formula	symmetry	system	method	result	measured
CuInC2O6	R-3	at 4.5 GPa	DFT-PBEsol	unit-cell parameter a 4.756 angstrom; cell length c 15.16 angstrom; density 5.008 g/cc; average nearest-neighbor distance 1.467 angstrom; smallest first-neighbour distance of carbon 1.295 angstrom; maximum distance from C to its first-shell neighbors 1.295 angstrom	-
AlPtW<sub>6</sub>	Pm-3	-	DFT-PBEsol	unit-cell parameter a 4.970 angstrom; density 17.92 g/cc; average nearest-neighbor distance 2.535 angstrom	-
Ru2Nb3N5	R-3m	at 3 GPa	DFT-PBE	unit-cell parameter a 3.197 angstrom; cell length c 34.98 angstrom; density 8.863 g/cc; average nearest-neighbor distance 2.150 angstrom; smallest first-neighbour distance of nitrogen 2.074 angstrom; maximum distance from N to its first-shell neighbors 2.241 angstrom	-
BiAsTe2	P3m1	-	PBE+D3(BJ)	unit-cell parameter a 4.219 angstrom; cell length c 22.96 angstrom; density 7.589 g/cc; average nearest-neighbor distance 2.946 angstrom	-
α-quartz silica	P3<sub>2</sub>21	-	DFT-PBE	unit-cell parameter a 5.029 angstrom; cell length c 5.518 angstrom; density 2.476 g/cc; average nearest-neighbor distance 1.625 angstrom; min. NN distance for Si 1.625 angstrom	a = 4.913, c = 5.405 Å (quartz, 298 K), density = 2.65 g/cm³ (β-quartz (low-temperature form, trigonal), 293 K)
Mn2CoMoO6	R3	-	PBE+U	unit-cell parameter a 5.323 angstrom; cell length c 14.03 angstrom	-
Al<sub>2</sub>NiTa	I4/mmm	at 6 GPa	DFT-PBEsol	unit-cell parameter a 3.809 angstrom; cell length c 7.698 angstrom; density 8.731 g/cc; average nearest-neighbor distance 2.693 angstrom; smallest first-neighbour distance of nickel 2.693 angstrom; maximum distance from Ni to its first-shell neighbors 2.708 angstrom	-
Ti<sub>2</sub>ZrPb<sub>3</sub>O<sub>9</sub>	Pm	+3.6% biaxial strain in the (001) plane	DFT-PBEsol	unit-cell parameter a 5.990 angstrom; unit-cell parameter b 4.110 angstrom; cell length c 8.734 angstrom; density 7.633 g/cc; average nearest-neighbor distance 2.017 angstrom; smallest first-neighbour distance of oxygen 1.752 angstrom	-
WTi	Pm-3m	+1.2% uniaxial strain along [111]	DFT-PBE	unit-cell parameter a 3.182 angstrom; density 11.95 g/cc; average nearest-neighbor distance 2.745 angstrom; smallest first-neighbour distance of tungsten 2.745 angstrom; maximum distance from W to its first-shell neighbors 2.785 angstrom; average Poisson strain -0.434 %	-
In<sub>4</sub>PAs<sub>3</sub>	Pmm2	-	DFT (LDA)	unit-cell parameter a 4.215 angstrom; unit-cell parameter b 8.447 angstrom; cell length c 5.962 angstrom; density 5.594 g/cc; average nearest-neighbor distance 2.564 angstrom	-
Cu<sub>7</sub>InO<sub>4</sub>	P2/m	-	DFT-PBE	unit-cell parameter a 4.421 angstrom; unit-cell parameter b 5.939 angstrom; cell length c 6.834 angstrom; density 5.855 g/cc; average nearest-neighbor distance 1.919 angstrom; conventional unit cell angle β 99.70 deg	-
Hf<sub>2</sub>Y<sub>2</sub>O<sub>5</sub>Se<sub>2</sub>	I4/mmm	at 4 GPa	DFT-PBEsol	unit-cell parameter a 3.883 angstrom; density 7.144 g/cc; average nearest-neighbor distance 2.235 angstrom; ⟨d⟩ from the Hf site to its 5 NNs 2.004 angstrom	-
Ho$_{2}$CoGe$_{2}$	C2/m	-	DFT-PBE	unit-cell parameter a 10.39 angstrom; unit-cell parameter b 4.179 angstrom; cell length c 10.16 angstrom; conventional unit cell angle β 117.5 deg	-
MoPAs	Cmc21	+2.4% uniaxial strain along [100]	DFT-r2SCAN	unit-cell parameter a 3.280 angstrom; unit-cell parameter b 11.47 angstrom; cell length c 5.118 angstrom; density 6.965 g/cc; average nearest-neighbor distance 2.357 angstrom; smallest first-neighbour distance of phosphorus 2.288 angstrom	-
Au10InBi	C2	-1.5% biaxial strain in the (100) plane	DFT-PBEsol	unit-cell parameter a 10.27 angstrom; unit-cell parameter b 4.957 angstrom; cell length c 8.968 angstrom; density 17.47 g/cc; average nearest-neighbor distance 2.856 angstrom; smallest first-neighbour distance of indium 2.852 angstrom	-
Na2MnZnSb2	P-4m2	+3% biaxial strain in the (001) plane	DFT-PBE	unit-cell parameter a 4.550 angstrom; cell length c 7.375 angstrom; density 4.457 g/cc; average nearest-neighbor distance 2.942 angstrom; smallest first-neighbour distance of antimony 2.791 angstrom; maximum distance from Sb to its first-shell neighbors 2.791 angstrom	-
Co<sub>2</sub>TiZrSi<sub>4</sub>	Pm	-	DFT-PBEsol	unit-cell parameter a 5.005 angstrom; unit-cell parameter b 3.756 angstrom; cell length c 5.651 angstrom; density 5.773 g/cc; average nearest-neighbor distance 2.398 angstrom; conventional unit cell angle β 90.90 deg	-
BiLaBaCl<sub>8</sub>	C2	-	DFT-PBEsol	unit-cell parameter a 8.594 angstrom; unit-cell parameter b 12.60 angstrom; cell length c 5.367 angstrom; density 4.517 g/cc; average nearest-neighbor distance 2.859 angstrom; conventional unit cell angle β 103.4 deg	-
CdMnO2	R-3m	+1.2% biaxial strain in the (0001) plane	DFT-PBE	unit-cell parameter a 3.303 angstrom; cell length c 15.86 angstrom; density 6.625 g/cc; average nearest-neighbor distance 2.285 angstrom; smallest first-neighbour distance of manganese 2.247 angstrom; maximum distance from Mn to its first-shell neighbors 2.247 angstrom	-
AlTiGeN	P-6m2	-2% biaxial strain in the (0001) plane	rev-vdW-DF2	unit-cell parameter a 3.007 angstrom; cell length c 16.27 angstrom; density 4.208 g/cc; average nearest-neighbor distance 2.365 angstrom; smallest first-neighbour distance of aluminum 2.791 angstrom; maximum distance from Al to its first-shell neighbors 3.007 angstrom	-
Ta<sub>2</sub>NiSr<sub>3</sub>O<sub>9</sub>	P-3m1	-	PBE+U	unit-cell parameter a 5.698 angstrom; cell length c 7.014 angstrom	-
gamma-TaNO	-	-	DFT-PBE	unit-cell parameter a 13.17 angstrom; unit-cell parameter b 3.891 angstrom; cell length c 6.759 angstrom; density 8.491 g/cc; average nearest-neighbor distance 1.958 angstrom; conventional unit cell angle β 107.6 deg	a = 12.931, b = 3.874, c = 6.698 Å (powder X-ray diffraction, on the paper's own axes)
Ru2Rh	Cmcm	-3% biaxial strain in the (100) plane	DFT-r2SCAN	unit-cell parameter a 8.316 angstrom; unit-cell parameter b 4.547 angstrom; cell length c 4.158 angstrom; density 12.88 g/cc; average nearest-neighbor distance 2.586 angstrom; smallest first-neighbour distance of rhodium 2.593 angstrom	-
RbTcO4	I41/a	at 3 GPa	DFT-r2SCAN	unit-cell parameter a 5.668 angstrom; cell length c 12.63 angstrom; density 4.048 g/cc; average nearest-neighbor distance 1.893 angstrom; ⟨d⟩ from the Rb site to its 8 NNs 2.826 angstrom	RbTcO4 (I41/a) at ambient pressure: a = 5.762, c = 13.543 Å